First-principles data

TiNbCo4 (space group Pmma, #51) / PET-OMat-S (machine-learned potential) / mean atomic volume: 12.4 Å³/atom
anhydrite (CaSO4) (space group Cmcm, #63), [100] axis strained uniaxially by +1.6% / MACE-MPA-0 (machine-learned potential) / mean atomic volume: 13.3 Å³/atom [lab value: unstrained CaSO4 (Cmcm): volume 12.73 Å³/atom (diffraction)]
Sn4GeSi7 (space group Cm, #8), [010] axis strained uniaxially by -2% / GGA-PBEsol / mean atomic volume: 24.4 Å³/atom
ordered Si0.5Ge0.5 (space group R3m, #160), +1% equibiaxial strain in (0001) / PET-MAD-S 1.6 (machine-learned potential) / mean atomic volume: 21.7 Å³/atom
Sn2AsI (space group R-3m, #166), P = 3 GPa / vdW-DF-cx / mean atomic volume: 28.2 Å³/atom
inverse spinel FeGa2O4 (space group Imma, #74) / PBE+U / mean atomic volume: 10.9 Å³/atom
ZnPbO2 (space group P4mm, #99), [100] axis strained uniaxially by +2% / rev-vdW-DF2 / mean atomic volume: 16.4 Å³/atom
Ba2ZrSnO6 (space group P4/mmm, #123), [001] axis strained uniaxially by -3% / rigid-ion Morse (force field) / mean atomic volume: 14.2 Å³/atom
ordered Hf0.25Zr0.75Se2 (space group P-43m, #215) / MACE-MPA-0 (machine-learned potential) / mean atomic volume: 24.3 Å³/atom
CdPd (space group Pm-3m, #221) / DFT-LDA / mean atomic volume: 16.0 Å³/atom [lab value: CdPd (P4/mmm): volume 16.64 Å³/atom (diffraction)]
Na2SnWO6 (space group R-3, #148) / PET-OMAD-S (machine-learned potential) / mean atomic volume: 11.8 Å³/atom
HgCdSeTe (space group I-4m2) / GGA-PBEsol / mean atomic volume: 31.5 Å³/atom
ordered MnS0.5Se0.5 (space group P-6m2, #187) / GGA-PBEsol / mean atomic volume: 16.0 Å³/atom
ordered Ba0.5Sr0.5ZrO3 (space group Pmm2, #25) / GGA-PBE / mean atomic volume: 15.0 Å³/atom
B2NP (space group Amm2, #38), P = 2 GPa / r2SCAN+D3(BJ) / mean atomic volume: 11.8 Å³/atom
InGa4AlSb6 (space group R3, #146) / r2SCAN+D4 / mean atomic volume: 29.5 Å³/atom
CPb2O6 (space group C2, #5) / revPBE / mean atomic volume: 13.2 Å³/atom
ZrOS (space group P-4m2, #115) / GGA-PBEsol / mean atomic volume: 18.9 Å³/atom [lab value: ZrOS (P213): volume 15.40 Å³/atom (diffraction)]
SiC (space group P63/mmc, #194) / GGA-PBEsol / mean atomic volume: 8.3 Å³/atom [lab value: SiC (R3m): volume 10.34 Å³/atom (diffraction)]
Pt3Cd3Zn2 (space group Pmm2, #25) / GGA-PBEsol / mean atomic volume: 16.1 Å³/atom
ordered InSbSe0.5Te2.5 (space group Pm, #6) / PBE+D3(BJ) / mean atomic volume: 30.0 Å³/atom
FeCo2PdNi4 (space group P-4m2, #115) / EAM (force field) / mean atomic volume: 11.6 Å³/atom
Cu4PtNi2Al (space group R-3m) / GGA-PBEsol / mean atomic volume: 11.9 Å³/atom
CaB2PtO6 (space group R-3, #148) / GGA-PBE / mean atomic volume: 11.0 Å³/atom
rock-salt TiN (space group Fm-3m), +1% biaxial strain in the (001) plane / GGA-PBEsol / mean atomic volume: 9.5 Å³/atom [lab value: unstrained TiN (Fm-3m): volume 9.51 Å³/atom (diffraction)]
RuRh (space group R-3m) / MACE-MPA-0 (machine-learned potential) / mean atomic volume: 14.1 Å³/atom
ordered Si0.5Sn0.5 (space group P3m1, #156) / GFN1-xTB (tight binding) / mean atomic volume: 27.2 Å³/atom
CdZnO2 (space group P3m1) / r²SCAN / mean atomic volume: 14.1 Å³/atom
SiSe2 (space group P42/mnm, #136) / WC / mean atomic volume: 21.0 Å³/atom [lab value: SiSe2 (Ibam): volume 28.25 Å³/atom (diffraction)]
Hg4S2SeTe (space group P3m1) / PET-OMat-S (machine-learned potential) / mean atomic volume: 30.4 Å³/atom
Hf5ZrN6 (space group P-6m2) / AM05 / mean atomic volume: 11.5 Å³/atom
TiGeO4 (space group Cmmm, #65) / GGA-PBE / mean atomic volume: 10.3 Å³/atom